HSE06+D3(BJ) predicts that monoclinic As2Se3 in P21/c (-3% uniaxial strain along [001], other dimensions held) has a lowest optical phonon at the zone centre (negative if imaginary) of 25.78 cm⁻¹. DFT (r2SCAN) gives CuYC$_{2}$ in #38 a volume of 12.5 Å³ per atom. HSE06+D3(BJ) predicts that Tl3Ga3SeS2Te3 in P1 (at 3 GPa) has a calculated band gap of 0.00 eV. DFT (PBEsol) gives Pt$_{2}$Mg$_{2}$Ca in #139 a volume of 20.2 Å³ per atom. hybrid DFT (HSE06) predicts that Cu$_{3}$Fe$_{2}$ in #139 has a density of states within about 0.2 eV of the Fermi level of 0.366 states/eV per atom, a spin polarisation near the Fermi level of -35.82 % and a largest spin moment on one atom of 3.305 μB. DFT (r2SCAN) gives Ge$_{5}$S$_{2}$Se$_{2}$Te in #160 a mean electron mass of 0.25 electron masses. DFT (PBEsol) gives In$_{6}$PN$_{4}$Sb in #156 a lowest optical phonon at the zone centre (negative if imaginary) of 17.35 cm⁻¹. rigid-ion Morse (force field) gives GdCuO2 in P63/mmc (at 3 GPa) (remark: doubtful: it relaxed to a cell whose proportions differ from the given one's by over 8%) a lowest optical phonon at the zone centre (negative if imaginary) of -28.52 cm⁻¹. DFT (PBEsol) predicts that HIrS2 in R3m has an energy of formation of -0.36 eV per atom. hybrid DFT (HSE06) gives BeHg2Zn2Se5 in I-4m2 a calculated band gap of 1.35 eV. DFT (r2SCAN) predicts that Ag$_{3}$Rb$_{2}$FrAs$_{2}$ in #166 (on the lattice of FrRb2Ag3Sb2) has a lowest optical phonon at the zone centre (negative if imaginary) of 27.41 cm⁻¹. evGW0@PBEsol gives Sn$_{3}$TiO$_{8}$ in #21 a calculated band gap of 4.42 eV. PET-MAD-S 1.6+D3(BJ) (machine-learned potential) gives Be4Te3Se in Amm2 (+3% biaxial strain in the (010) plane) a volume of 22.5 Å³ per atom. DFT (r2SCAN) gives Sr4H3F5 in P-43m a hole mass (harmonic mean over directions) of 4.689 m_e, a shear modulus (Hill average) of 33.00 GPa, a Young's modulus (Hill average) of 83.51 GPa, a highest zone-centre vibration of the computed cell of 920.9 cm⁻¹, an energy of mixing from SrF2 and SrH2 in the Fm-3m structure of 2.982 meV/atom and a Poisson's ratio (Hill average) of 0.265. r2SCAN+D4 gives CsCl-type KH in #221 (-1.2% biaxial strain in the (001) plane) a lowest optical phonon at the zone centre (negative if imaginary) of 469.8 cm⁻¹, a mean electronic relative permittivity of 2.930, a long-wavelength refractive index (mean over directions) of 1.712 and a birefringence (extraordinary less ordinary index) of 0.004. Measurements on unstrained KH (Fm-3m) find a refractive index of 1.453 (at 589 nm, 298 K). DFT (r2SCAN) predicts that K$_{2}$Fr$_{2}$BrCl$_{3}$ in #6 has a static permittivity of 5.5. TPSS predicts that Ni$_{5}$TiP in #123 has a calculated band gap of 0.00 eV. DFT (r2SCAN) gives GaNi$_{2}$Co in #123 (-1% uniaxial strain along [001]) a volume of 11.3 Å³ per atom. revPBE0 predicts that Ga$_{2}$Te$_{5}$ in #36 has a calculated band gap of 1.91 eV. Measurements on Ga2Te5 (I4/m) find a smallest direct gap of 1.36 eV (film, optical absorption corrected for scattering). DFT (r2SCAN) gives Cs$_{4}$HCl$_{2}$Br in #10 (remark: doubtful) a mean electron mass of 0.68 electron masses. PET-OMat-S (machine-learned potential) predicts that SnPt$_{2}$ZrCa in #119 has an energy of formation of -0.85 eV per atom. hybrid DFT (HSE06) gives MnAu5 in P-62m (at 3 GPa) a lowest optical phonon at the zone centre (negative if imaginary) of 57.91 cm⁻¹. DFT (r2SCAN) predicts that RhW in #51 has a volume of 14.6 Å³ per atom. mBEEF gives AuW in #67 an energy of formation of 0.22 eV per atom.